{"formula": "iron rhodium silicide (Fe2Rh5Si)", "sg": "Pbam, no. 55", "xc": "hybrid DFT (HSE06)", "computed bandgap [eV]": 0.00}
{"formula": "delafossite AgAlO2", "sg": "R-3m", "case": "-1.6% uniaxial strain along [1-100]", "xc": "hybrid DFT (HSE06)", "computed bandgap [eV]": 2.84, "experiment": "unstrained AgAlO2 (3-layer polytype, R-3m): band gap = 3.2 eV (powder, diffuse reflectance)"}
{"formula": "FeN3O3Br", "sg": "P63mc", "case": "at 2 GPa", "xc": "DD-r2SCANH", "computed bandgap [eV]": 3.62}
{"formula": "scandium lutetium gallium oxide (Sc6LuGaO)", "sg": "F-43m, no. 216", "case": "using the Y6LuGaO cell parameters", "xc": "DFT (PBEsol)", "computed bandgap [eV]": 0.00}
{"formula": "Rh5Ag", "sg": "Cmmm", "xc": "HSEsol", "computed bandgap [eV]": 0.00}
{"formula": "Mg3Cd3Se2Te4", "sg": "P3m1", "xc": "HSE12s", "computed bandgap [eV]": 1.83}
{"formula": "nickel cadmium fluoride (NiCdF6)", "sg": "R-3, no. 148", "case": "+1% axial strain in the [0001] direction", "xc": "MN12-SX", "computed bandgap [eV]": 4.36}
{"formula": "Mg2Zn3S2Se3", "sg": "Imm2", "case": "+1% biaxial strain in the (010) plane", "xc": "DD-r2SCANH+SOC", "computed bandgap [eV]": 3.46}
{"formula": "lead molybdenum oxide (Pb2MoO5)", "sg": "I4mm, no. 107", "xc": "AM05", "computed bandgap [eV]": 2.38, "experiment": "Pb2MoO5 (C2/m): band gap = 4.25 eV (single crystal, optical absorption edge)"}
{"formula": "Sr3Fe3Si2SbO14", "sg": "P321, no. 150", "case": "↑↑ spin arrangement", "xc": "hybrid DFT (HSE06)", "computed bandgap [eV]": 3.65}
{"formula": "Hf4Si2CP", "sg": "P-3m1, no. 164", "xc": "SOGGA", "computed bandgap [eV]": 0.00}
{"formula": "Ag2CuPS4", "sg": "Ama2", "xc": "hybrid DFT (HSE06)", "computed bandgap [eV]": 2.38}
{"formula": "Th4N2As2SO", "sg": "C222, no. 21", "xc": "sX-LDA", "computed bandgap [eV]": 0.59}
{"formula": "Sn9Ge3Si8", "sg": "C2", "case": "+2% uniaxial strain along [001]", "xc": "r2SCAN+rVV10", "computed bandgap [eV]": 0.00}
{"formula": "C5FeO5", "sg": "C2/c", "case": "at 8 GPa", "xc": "HSE06+D3", "computed bandgap [eV]": 4.65}
{"formula": "Ti2Nb2CrN5", "sg": "R-3m", "case": "R-3m order with 14% unlike pairs", "xc": "hybrid DFT (HSE06)", "computed bandgap [eV]": 0.00}
{"formula": "rhodium platinum silicide (Rh4PtSi2)", "sg": "R-3m, no. 166", "xc": "hybrid DFT (HSE06)", "computed bandgap [eV]": 0.00}
{"formula": "intermetallic AuZn5", "sg": "P4/mmm, no. 123", "xc": "TPSS", "computed bandgap [eV]": 0.00}
{"formula": "hafnium platinum sulfide (HfPt2S6)", "sg": "P-31m, no. 162", "xc": "DFT-LDA", "computed bandgap [eV]": 0.89}
{"formula": "cadmium zinc oxide (CdZn3O4)", "sg": "P-4m2, no. 115", "xc": "hybrid DFT (HSE06)", "computed bandgap [eV]": 1.82, "experiment": "CdZn3O4 (alloy, P63mc): band gap = 2.46 eV (film, near-band-edge luminescence)"}
{"formula": "silver aluminum bismuth selenide (AgAl3Bi2Se2)", "sg": "P-4m2, no. 115", "xc": "DFT (PBEsol)", "computed bandgap [eV]": 0.00}
{"formula": "La3Rh2ZnGa2", "sg": "Ima2", "xc": "HSE12s", "computed bandgap [eV]": 0.00}
{"formula": "SrAgTeBr", "sg": "P4/nmm, no. 129", "xc": "hybrid DFT (HSE06)", "computed bandgap [eV]": 1.94}
{"formula": "CdGeO3", "sg": "Pnma, no. 62", "case": "using the CdSnO3 cell parameters", "xc": "optPBE-vdW", "remark": "doubtful: the gap is so narrow that the bands may be crossed or inverted", "computed bandgap [eV]": 0.08}
{"formula": "AsAuF6", "sg": "Fm-3m, no. 225", "xc": "hybrid DFT (HSE06)", "computed bandgap [eV]": 2.18}
{"formula": "intermetallic HfZrTi2Pd2", "sg": "I4/mmm, no. 139", "case": "I4/mmm-ordered, unlike-pair fraction 80%", "xc": "DFT (r2SCAN)", "computed bandgap [eV]": 0.00}
{"formula": "intermetallic BaNiCu2", "sg": "R3m, no. 160", "case": "+1% isotropic strain within the (0001) plane", "xc": "DFT-LDA", "computed bandgap [eV]": 0.00}
{"formula": "intermetallic Y2Pt4CdGa", "sg": "P-3m1, no. 164", "xc": "LDA (VWN)", "computed bandgap [eV]": 0.00}
{"formula": "SeO2", "sg": "P42/mbc", "xc": "M11", "computed bandgap [eV]": 10.49}
{"formula": "Bi2InO4F", "sg": "C2/m, no. 12", "case": "-0.8% isotropic strain within the (001) plane", "xc": "hybrid DFT (HSE06)", "computed bandgap [eV]": 3.41}
{"formula": "BaCdGeS4", "sg": "P21/m, no. 11", "xc": "DSH", "computed bandgap [eV]": 3.53, "experiment": "BaCdGeS4 (orthorhombic, Fdd2): band gap = 2.58 eV"}
{"formula": "rubidium chloride (RbCl2)", "sg": "I4/mmm, no. 139", "xc": "HISS", "computed bandgap [eV]": 5.19}